First-principles data

- monoclinic Hg<sub>3</sub>S<sub>2</sub>Se [Cm, #8]: GGA-PBEsol shortest interatomic distance 2.533 Å
- trigonal SnGe<sub>2</sub> (11-20) surface [P3m1, #156], H-passivated thin film, t = 8.5 Å: r²SCAN CBM depth below vacuum 3.60 eV
- ThAgPO, thin film exposing the (100) face, ~8 Å thick, indexed on the ordered crystal's axes, outermost Th replaced by Zr: HSE CBM depth below vacuum 3.48 eV
- monoclinic ordered Mg<sub>2.5</sub>Zn<sub>2.5</sub>Ag [Pm, #6]: PW91 computed bandgap energy 0.00 eV
- monoclinic Al<sub>3</sub>NPSb [Cm, #8]: MACE-MPA-0 (machine-learned potential) (remark: doubtful: it relaxed to a cell whose proportions differ from the given one's by over 8%) Voigt–Reuss–Hill shear modulus 34.03 GPa, Young's modulus (Voigt–Reuss–Hill average) 89.62 GPa, Poisson's ratio from the Hill-averaged bulk and shear moduli 0.317, polycrystalline longitudinal sound velocity 5.885 km/s, polycrystalline transverse sound velocity 3.047 km/s, θ<sub>D</sub> from the mean sound velocity 382.6 K
- phenacite-type Ge<sub>3</sub>N<sub>4</sub> (0001) surface, slab thickness = 7.8 Å: HSE06@PBE ionization potential (IP) 6.78 eV
- MoP [P-6m2], (11-20) surface, 9.6 Å film: r²SCAN electron work function 4.59 eV
- spinel ZnIn<sub>2</sub>O<sub>4</sub>: r2SCAN+D4 (remark: doubtful) hole effective mass m<sub>h</sub>* harmonically averaged over directions 1.661 m₀
- monoclinic LuScY<sub>2</sub>O<sub>6</sub> [Cm, #8]: DFT-LDA computed bandgap energy 3.82 eV
- WC-type TaAs, ε<sub>biaxial</sub> = +1.5%, strain plane (0001): PW91 electronic DOS in a window of about ±0.4 eV centered on the Fermi energy 0.207 states/eV per atom
- WS2, sheet: HSE CBM depth below vacuum 3.80 eV
- zincblende AlN (110) surface, slab thickness = 4.7 Å: HSE06@PBE computed minimum direct band gap 3.464 eV [experiment: AlN (F-43m): smallest direct gap 5.93 eV (film, spectroscopic ellipsometry)]